Compound	Symmetry	Case	experimental value	Theory	Remark	Result
BaTiSi3O9	P-6c2	-	bulk modulus = 117.9 GPa (benitoite, low-pressure hexagonal, single crystal, single-crystal X-ray diffraction compression)	HSE06 hybrid DFT	-	bulk modulus B 119 GPa
Na2Ti2As2O	I4/mmm	-	-	HSE06 hybrid DFT	-	formation energy from the elements -1.4 eV per atom
monoclinic Li2In2SiS6	No. 9	on the r2SCAN structure	band gap = 3.61 eV (powder)	CAM-B3LYP	-	theoretical minimum vertical gap between the valence and conduction bands 6.03 eV
monoclinic Zn2MoO4(TeO3)	No. 4	-	-	RPBE	it relaxed far from the starting structure	formation energy from the elements -1.5 eV per atom
CoSb3 skutterudite	-	on the r2SCAN structure	band gap = 0.23 eV (skutterudite)	PBEsol with its own U and V	-	theoretical VBM–CBM gap 0.2 eV
CaMn2O4	Pbcm	-	a = 3.159, b = 9.996, c = 9.678 Å (300 K, diffraction, on the paper's own axes)	revTPSS	-	lattice constant a 3.169 Å; cell parameter along the b axis 9.887 Å; length of lattice vector c 9.691 Å
NaCl-type CeS	-	-	a = 5.778 Å (cubic)	DFT-LDA	-	lattice constant a 5.567 Å
orthorhombic Sr2SnSe5	No. 18	-	a = 12.057, b = 16.583, c = 8.639 Å (293 K, diffraction, on the paper's own axes)	r2SCAN+D3	-	lattice constant a 12.103 Å; cell parameter along the b axis 16.561 Å; length of lattice vector c 8.604 Å